Calculated properties

When Rb<sub>3</sub>Au<sub>3</sub>Sb<sub>2</sub> in R-3m (-2.25% uniaxial strain along [0001]) is calculated with PET-OMAD-S (machine-learned potential), the volume is 31.8 Å³ per atom. Experimentally, unstrained Rb3Au3Sb2 (R-3m) has a volume of 32.49 Å³/atom (diffraction).

We ran DFT (PBEsol) on Mg3ZnO4 in Cmmm and found that its static dielectric constant is 12.7.

We ran DFT (PBEsol) on Pd6Si2Ge in P3 and found that its density is 9.980 g/cm³, its mean distance to the nearest neighbour is 2.467 Å, its lattice constant a is 6.531 Å and its lattice constant c is 6.912 Å.

When CaFCl in P4/nmm is calculated with DFT-LDA, the volume is 15.8 Å³ per atom. Measurements on it find a volume of 17.23 Å³/atom (diffraction).

When TiCrAlC in P-6m2 (P3m1 order with 0% unlike pairs) is calculated with DFT (PBE) (remark: doubtful: it includes the strain energy of another functional's geometry), the energy relative to the P63mc order is 29.14 meV/atom.

We ran DFT (PBEsol) on InBiS<sub>2</sub> in P-6m2 and found that its volume is 27.7 Å³ per atom.

When Ga<sub>2</sub>AlP<sub>3</sub> in I-4m2 (on the lattice of Ga2AlAs3) is calculated with DFT (PBEsol), the hole mass (harmonic mean over directions) is 0.197 m_e, the shear modulus (Hill average) is 45.08 GPa, the Young's modulus (Hill average) is 103.5 GPa, the elastic constant C11 is 114.6 GPa and the elastic constant C12 is 6.08 GPa.

We ran PBE0@PBE on GeHf2N4 in I-42d and found that its calculated band gap is 3.55 eV.